Simulation summary

Ga5AlN3Sb3 (Pm, monoclinic), +2% biaxial strain in the (010) plane, other dimensions held by MACE-MPA-0 (machine-learned potential) → strain energy per atom 2.912 meV per atom, mean in-plane stress σ∥ (positive = tensile) 0.975 GPa
SnSi7C8 (P3m1, trigonal), -1.2% biaxial strain in the (0001) plane by DFT (r2SCAN) → unit cell dimension a 3.101 Å, unit-cell edge length c 20.69 Å, density 3.965 g/cc, mean nearest-neighbor separation 1.891 Å, shortest C–neighbor distance in the first coordination shell 1.835 Å, distance from C to its farthest first-shell neighbor 2.032 Å
GaSbSTe2, 2D sheet by PBE+SOC → computed minimum vertical band gap 0.681 eV
GdLaRu4Si4 (Cmmm, orthorhombic), +1% biaxial strain in the (010) plane by revPBE → computed band gap 0.00 eV
AgO4I (I-42m, tetragonal), +2% biaxial strain in the (001) plane by PBE+D3(BJ) → strain energy per atom 2.105 meV per atom, mean in-plane stress σ∥ (positive = tensile) 1.154 GPa
Sr2ZrSnO6 (C2/m, monoclinic) by DFT (PBEsol) (remark: doubtful: it includes the strain energy of another functional's geometry) → formation energy -2.87 eV per atom
WP (P-6m2, hexagonal) by DFT (r2SCAN) → DOS within ~0.2 eV of EF 0.371 states/eV per atom, mean Fermi speed 6.916 10⁵ m/s
SnSb2Se2Te2, 2D sheet, +3.2% uniaxial strain along a shortest lattice vector by DFT (r2SCAN) → computed band gap 0.18 eV
calcite-type GaBO3 (R-3c, rhombohedral), +2.4% biaxial strain in the (0001) plane, other dimensions held by DFT (r2SCAN) → average electron effective mass 0.51 m₀
BaB6 (Pm-3m, cubic) by revPBE+D3(BJ) → cell volume per atom 10.8 Å³ per atom; vs experimental value: volume 11.11 Å³/atom (diffraction)
quartz (SiO2) (P3_221, trigonal) by PBE0 → computed minimum vertical band gap 8.727 eV; vs experimental value: SiO2 (P42/mnm): optical gap 8.75 eV (single crystal, 290 K, optical absorption threshold)
L12 Fe3Pt (Pm-3m) by DFT (PBEsol) (remark: doubtful: the cells may be in different spin or electronic states, so their differences needn't come from the stated change) → direction-averaged ρλ 6.229 10⁻¹⁶ Ω m²
YGa2 (P6/mmm, hexagonal) by DFT (PBE) → cell volume per atom 21.3 Å³ per atom; vs experimental value: volume 21.10 Å³/atom (diffraction)
Al4N3Cl3, sheet by DFT (LDA) → average electron effective mass 0.50 m₀
ZrReSe4 (P-6m2), +2.4% uniaxial strain along [11-20], other dimensions held by PBE+D3(BJ) → mean nearest-neighbor separation 2.607 Å, shortest Se–neighbor distance in the first coordination shell 2.541 Å, distance from Se to its farthest first-shell neighbor 2.675 Å
trigonal BaSi2 (P-3m1, trigonal), -4.5% biaxial strain in the (0001) plane, other dimensions held by DFT (PBE) → DOS within ~0.2 eV of EF 0.314 states/eV per atom, mean Fermi speed 5.690 10⁵ m/s, strain energy per atom 53.55 meV per atom, mean in-plane stress σ∥ (positive = tensile) -8.273 GPa
Fe2Co2PtNi (P4mm, tetragonal) by DFT (PBEsol) → magnetization M 1.66 Bohr magnetons per atom
TaS2, 2D sheet by DFT (LDA) → DOS within ~0.2 eV of EF 0.491 states/eV per atom
Al4P3As (Amm2, orthorhombic) by LDA (VWN) → hole effective mass mh* harmonically averaged over directions 0.315 m₀
MnFeCoIn (F-43m) by DFT (r2SCAN) → DOS within ~0.2 eV of EF 1.025 states/eV per atom, mean Fermi speed 2.630 10⁵ m/s, spin polarisation of the electronic states near the Fermi level -61.41 %, highest spin magnetic moment among all atomic sites 3.210 μB
Cu2InGaSe4 (I-4, tetragonal) by PET-OMat-S (machine-learned potential) → cell volume per atom 24.0 Å³ per atom
GaS, sheet, +1.6% uniaxial strain in its plane, at right angles to a shortest lattice vector, other dimensions held by DFT (PBE) → mean nearest-neighbor separation 2.363 Å, height difference Δz between the highest and lowest atoms 4.619 Å, shortest S–neighbor distance in the first coordination shell 2.363 Å, distance from S to its farthest first-shell neighbor 2.374 Å
In2GaAlS6 (P-6m2, hexagonal) by SevenNet-0 (machine-learned potential) → frequency of the lowest Γ-point optical mode (negative values denote imaginary frequencies) -66.12 cm^-1
CdZnTe2 (P3m1) by rev-vdW-DF2 → cell volume per atom 32.8 Å³ per atom